DFT results

BaAlPO3F2 (space group No. 190) / PBE+D4 / computed VBM–CBM gap: 0.53 eV
NbNO (space group No. 12) / PBE0@PBE / computed VBM–CBM gap: 3.66 eV [experiment: NbNO (P21/c): optical gap = 2.1 eV (at an unstated temperature, on a film)]